Computed values

According to GGA-PBEsol, the (100) facet of CuGaIrZn (I-4m2) (d_slab = 3.8 Å) has a computed energy band gap of 0.00 eV.
According to r²SCAN, CaCuO4Pt (Imma) has a largest on-site spin moment of 0.613 μ_B.
According to GGA-PBEsol, a neutral V(Se) center in La3PSe2 (P-3m1) (24-atom supercell, referenced to the pure elements) has a defect formation enthalpy ΔHf of 4.61 eV.
According to GGA-PBEsol, Al4Rh3 (R-3m) has a density of states within about 0.2 eV of the Fermi energy of 0.473 states/eV per atom, a G_VRH of 73.35 GPa, a Hill Young's modulus EH of 192.6 GPa, a stiffness matrix element C11 of 292.9 GPa, a stiffness matrix element C12 of 118.5 GPa and a stiffness matrix element C13 of 111.3 GPa.
According to OFR2, Pt5S2Se6Te2 (Cm) has a density of states within about 0.4 eV of the Fermi energy of 0.259 states/eV per atom.
According to HSE, a neutral V(Nb) center (site 2 of 6) in Nb3Te5 (P1) (periodic cell with 32 atoms) has a computed energy gap between occupied and unoccupied states of 0.000 eV.
At the TM level, a neutral V(Ga) center (site 6 of 8) in a sheet of Ga4SSeTe2 (periodic cell with 32 atoms) shows a computed energy gap between occupied and unoccupied states of 0.000 eV.
According to MACE-MPA-0 (machine-learned potential), a Sb(Si) center in Fe2GeSi (P4/mmm) (on 1 of 8 sublattice sites) has a substitutional energy of 2.98 eV.
According to r2SCAN+D3(BJ)-ATM, La5PSe4 (I4/mmm) has a density of states within about 0.4 eV of the Fermi energy of 0.512 states/eV per atom.
At the SevenNet-0 (machine-learned potential) level, CaGa2O6Sn (R-3) shows a bulk modulus B of 106 GPa.
According to optPBE-vdW, the (100) facet of In3Sn (I4/mmm) (d_slab = 9.4 Å) (remark: doubtful) has a density of states within about 0.2 eV of the Fermi energy of 0.571 states/eV per atom.
According to GGA-PBEsol, a neutral In(i) center in GaIn8Mg6 (R-3) (30-atom supercell, referenced to the pure elements) has a defect formation enthalpy ΔHf of 0.33 eV.
According to AM05, a Cu(Ir) center in AuIrTi4 (P4/mmm) (on 1 of 4 sublattice sites) has a density of states within about 0.4 eV of the Fermi energy of 0.661 states/eV per atom.
According to GGA-PBEsol, a neutral V(In) center (site 3 of 5) in GeIn7Sr2 (P-4m2) (periodic cell with 30 atoms) has a density of states within about 0.4 eV of the Fermi energy of 0.403 states/eV per atom.
At the GGA-PBEsol level, the (110) surface of Ti2MoSb (P4/mmm) (9.6 Å film) shows a WF of 4.39 eV.
According to r²SCAN, AgCa2GaSe4 (I-42m) has an electron band mass of 0.23 m_0.
At the GGA-PBEsol level, a S(C) center in CHf2N3Ti2 (P4/mmm) (on 1 of 4 sublattice sites) shows a density of states within about 0.4 eV of the Fermi energy of 0.380 states/eV per atom.
At the MACE-MPA-0 (machine-learned potential) level, corundum-type Mg4Ta2O9 (P-3c1) shows a formation energy per atom of -2.99 eV/atom.
According to HSE, Au2BiIn2Sb (P-4m2) has a density of states within about 0.4 eV of the Fermi energy of 0.326 states/eV per atom.
At the r2SCAN+SOC level, InPdZr6 (Pm-3) shows a density of states within about 0.4 eV of the Fermi energy of 1.014 states/eV per atom.
According to GGA-PBEsol, Ba8AuAg3 (R-3m) has a density of states within about 0.4 eV of the Fermi energy of 1.034 states/eV per atom.
At the GGA-PBEsol level, the (001) facet of AgBaI3 (C2/m) (d_slab = 20.3 Å) shows an E_vac − E_CBM of 2.53 eV.
According to GGA-PBEsol, a neutral In vacancy (next to 3 In and 2 Zn) in BaZnIn6 (P4/mmm) (32-atom cell, from the pure elements) has a defect formation enthalpy ΔHf of 0.47 eV.
At the MACE-MPA-0 (machine-learned potential) level, a neutral Sr vacancy (16-fold site) in SrZnGa (Imm2) (24-atom cell, from the pure elements) shows a defect formation enthalpy ΔHf of 2.04 eV.
According to r²SCAN, a Nb(Lu) center (site 2 of 2) in X1-Lu2O5Si (on 1 of 8 sublattice sites) (remark: doubtful: two programs disagree under PBEsol) has a largest on-site spin moment of 1.166 μ_B.
At the PET-MAD-S 1.6+D3(BJ) (machine-learned potential) level, CuC3NH4I (P-1) shows a mean atomic volume of 12.2 Å^3/atom. Experimentally, CuC3NH4I (P-1) has a volume of 13.11 Å³/atom (293 K, diffraction).
At the EAM (force field) level, Co2Ni5Pd7 (P3m1) shows a stiffness matrix element C44 of 39.81 GPa and a Poisson's ratio (Voigt–Reuss–Hill average) of 0.356.
According to DFT-LDA, TiNiSb (F-43m) has a density of states within about 0.4 eV of the Fermi energy of 1.328 states/eV per atom.
At the r²SCAN level, a neutral V(Al) center (site 2 of 3) in AlAs2Ga (P3m1) (periodic cell with 36 atoms) shows an average outward displacement of the defect's nearest neighbors of -0.175 Å and a displacement d_max of the most displaced host atom of 0.191 Å.
According to r2SCAN+D3(BJ), N2RbV (Fd-3m) (remark: doubtful) has an average ε∞ of 12.30 and a mean long-wavelength refractive index of 3.507.
At the HISS level, BaSr3Cu2 (C2/m) shows a density of states within about 0.4 eV of the Fermi energy of 0.713 states/eV per atom.
At the HSE level, Mn6BGe2 (P-62m) shows a density of states within about 0.4 eV of the Fermi energy of 0.318 states/eV per atom, a spin polarization near the Fermi level of -47.83 % and a largest on-site spin moment of 3.667 μ_B.